Simulation summary

## NiAs-type scandium monotelluride
r²SCAN+rVV10 results
E_form: -1.36 eV atom⁻¹

## kotoite (trimagnesium diborate)
DFT-HSE06 results
κL along a at 300 K (HSE06, BTE): 11.98 W m⁻¹ K⁻¹
HSE06-BTE κl ∥ b at 300 K: 10.63 W m⁻¹ K⁻¹
c-axis κl at T = 300 K obtained by solving the BTE at the HSE06 level: 8.94 W m⁻¹ K⁻¹
phonon MFP at 50% of cumulative κL at 300 K from the HSE06 Boltzmann transport equation: 22.4 nm
mean lattice contribution to the thermal conductivity at 300 K with all elements monoisotopic (Boltzmann equation, HSE06): 10.79 W m⁻¹ K⁻¹
HSE06-BTE ratio of four-phonon to total scattering for heat-conducting modes at T = 300 K: 5.5 %

## In₂MgSr(010) surface (No. 62)
r²SCAN+rVV10 results
γ_surf: 0.81 J m-2

## wurtzite BeTe (P63mc)
DFT-r2SCAN results
E_form: -0.46 eV atom⁻¹

## chalcopyrite lithium gallium ditelluride
PBEsol, with HSE06's band energies results
electron mobility weighted by the density-of-states effective mass to the power 3/2: 58 cm2/V·s
electron mobility along the c axis: 22 cm2/V·s

## Ca2Fe7O11 (C2/m)
r²SCAN+U results
E_form: -1.96 eV atom⁻¹

## cadmium metagermanate (No. 15)
r²SCAN, from the elastic constants results
polycrystalline P-wave velocity VP: 5.22 km/s
S-wave velocity VS of the polycrystalline aggregate: 2.61 km/s
elastic Debye temperature: 367 K
expt.: CdGeO3 (garnet): longitudinal speed of sound 5.77 km/s (polycrystal, sample density 6.50 g/cm3), transverse speed of sound 2.95 km/s (polycrystal, sample density 6.50 g/cm3)

## Zn2Sn2Sb3P (C2)
a fit to the RPA's screening (on r²SCAN's bands) results
range-separation parameter μ: 1.15 Å⁻¹

## AlAuCu₄(001) surface (No. 12)
DFT-r2SCAN results
γ_surf: 1.60 J m-2

## β-trisilicon tetranitride
DFT-r2SCAN results
lattice thermal conductivity κa at 300 K from r2SCAN BTE calculations: 133.54 W m⁻¹ K⁻¹
component of the lattice thermal conductivity tensor along b at 300 K (DFT-r2SCAN, BTE): 133.54 W m⁻¹ K⁻¹
κL along c at 300 K (r2SCAN-BTE): 314.34 W m⁻¹ K⁻¹
mean free path above which phonons carry half of the heat at 300 K (Boltzmann transport, r²SCAN): 236.3 nm
isotope-pure κph at T = 300 K, averaged over directions (BTE, r2SCAN): 204.05 W m⁻¹ K⁻¹
four-phonon contribution to the total scattering rate of heat-carrying phonons at 300 K (BTE, r2SCAN): 1.8 %
expt.: thermal conductivity 69 W/(m K) (in the basal plane, 300 K), thermal conductivity 180 W/(m K) (along c, 300 K)

## Mg₃O₄Zn (No. 31)
DFT-r2SCAN results
mass density: 3.56 g/cc
ΔE vs. competing phases: 82 meV atom⁻¹
energy of cohesion: 4.80 eV atom⁻¹

## MgO₅Zr₂ (No. 63)
DFT-HSE06 results
mean atomic volume: 13.4 Å3/atom

## BaH2 (Pnma)
DFT-r2SCAN results
mean atomic volume: 18.5 Å3/atom
expt.: volume 18.54 Å³/atom (diffraction)

## C₂NbW₂ (No. 166)
DFT-r2SCAN results
E_form: -0.22 eV atom⁻¹

## Al₄CoSr (No. 51)
isotropic Eliashberg theory in r²SCAN results
isotropic Eliashberg Tc: 0.0 K

## P₂Rb₄Se₉ (No. 15)
strained cells' stresses (r²SCAN+rVV10) results
input longitudinal modulus for the AMSET calculation: 27 GPa

## CuSe₃ThTl (No. 63)
HSE06, with r²SCAN's spin-orbit correction results
calculated bandgap of the photodiode absorber: 2.41 eV

## ZnGeO3 (Pnma)
r²SCAN+rVV10 results
max. AOFM for longitudinal acoustic waves: 2.15 10⁻¹⁵ s³/kg
largest Brillouin scattering figure of merit n⁷p²/ρv: 105 10⁻⁹ m² s/kg
orientation-averaged dn/dp: -3.74 10⁻³ per GPa
stress-optical constant C_max: 2.33 per TPa

## scheelite-type barium tungsten oxide, gap: G0W0, wavelength: 450, height: 90
r²SCAN with the gap of G₀W₀@r²SCAN, with independent particles results
maximum refractive index over all polarization directions at a wavelength of 450 nm: 1.86

## CdMgSe₂ (No. 115)
DFT-r2SCAN results
lattice thermal conductivity κa at 300 K from r2SCAN BTE calculations: 8.09 W m⁻¹ K⁻¹
component of the lattice thermal conductivity tensor along b at 300 K (DFT-r2SCAN, BTE): 8.09 W m⁻¹ K⁻¹
κL along c at 300 K (r2SCAN-BTE): 6.66 W m⁻¹ K⁻¹
mean free path above which phonons carry half of the heat at 300 K (Boltzmann transport, r²SCAN): 87.9 nm
isotope-pure κph at T = 300 K, averaged over directions (BTE, r2SCAN): 7.88 W m⁻¹ K⁻¹
four-phonon contribution to the total scattering rate of heat-carrying phonons at 300 K (BTE, r2SCAN): 19.8 %

## PdTe₅(011̄2) surface (No. 164)
DFT-r2SCAN results
γ_surf: 0.15 J m-2

## LuCuIn (P-62m)
r²SCAN+rVV10 results
E_form: -0.47 eV atom⁻¹

## MoO₆PTl (No. 70)
Slack's formula on r²SCAN's elastic constants results
lattice thermal conductivity at 300 K from the Slack model: 0.7 W m⁻¹ K⁻¹

## CuO₃Ta (No. 167)
DFT-r2SCAN results
mean atomic volume: 11.0 Å3/atom